DFT results

## CH₆BF₄N₃ (R3m), under 2 GPa pressure
PBEsol+D3(BJ) results
mean electron effective mass: 2.08 electron masses

## Cs₃ClBr₂ (P3̄m1)
evGW0@r2SCAN results
calculated smallest direct gap: 7.500 eV

## Ca₂AuO₂Cl (R3̄m), +2% isotropic strain within the (0001) plane
PBEsol results
energy relative to the unstrained cell: 5.288 meV/atom
mean in-plane stress, positive in tension: 2.398 GPa

## Pt₂Ni₃TiAl₆ (Amm2), +2.25% strain along [100], no Poisson relaxation
r2SCAN results
remark: doubtful: the average over energy may be far from the value at the Fermi level itself, and can even change the other way
density of states within about 0.4 eV of the Fermi level: 0.438 states/eV per atom

## C₈H₈Br₄ (P2₁/c), under 2 GPa pressure
LDA results
calculated smallest direct gap: 3.088 eV

## Ta3NbRu2 (P1)
PBEsol results
remark: doubtful: the cells may differ in a second way, such as a distortion that only some of them made, so their differences needn't come from the stated change
density of states within about 0.4 eV of the Fermi level: 0.735 states/eV per atom
energy relative to the Amm2 order: -2.036 meV/atom

## C₆H₁₄AgN₄O₁₂ (P1̄)
vdW-DF3-opt2 results
remark: doubtful: the average over energy may be far from the value at the Fermi level itself, and can even change the other way
density of states within about 0.4 eV of the Fermi level: 0.093 states/eV per atom

## MnFeCo₂₀Cu₂ (Amm2)
PBEsol results
remark: doubtful
density: 9.359 g/cm³
mean distance to the nearest neighbour: 2.425 Å
lattice constant a: 11.94 Å
lattice constant b: 4.930 Å
lattice constant c: 8.541 Å
mean distance from the Cu site to its 12 nearest neighbours: 2.471 Å

## Pt₃AgCu₄ (Pmm2)
HSE06 results
density of states within about 0.2 eV of the Fermi level: 0.328 states/eV per atom

## Zr₇W₆O₃₀ (P3)
HSE06 results
volume: 14 Å³ per atom

## Ba5SrLa2Sn8 (I4/mmm)
PET-MAD-S 1.6 (machine-learned potential) results
volume: 36 Å³ per atom

## CdGeP₂ (Amm2)
LDA results
remark: doubtful: it includes the strain energy of another functional's geometry
energy relative to the I-42d order: 111.2 meV/atom

## Ta₈Ru₃In (P4/mmm)
r2SCAN+SOC results
formation energy: -0.2 eV per atom

## Zn₆NSbBi₂ (Fm3̄m)
SCAN results
remark: doubtful
density of states within about 0.2 eV of the Fermi level: 0.433 states/eV per atom

## Lu₂Fe₁₇ (R3̄m)
PBEsol+DMFT results
largest lasting moment of a d shell in the paramagnet: 1.310 μB
largest instantaneous moment of a d shell: 2.188 μB
mass enhancement of the quasiparticles: 2.628

## octafluoronaphthalene (C₁₀F₈)
r2SCAN+D3(BJ) results
volume: 12 Å³ per atom
observed: volume 11.76 Å³/atom (100 K, diffraction)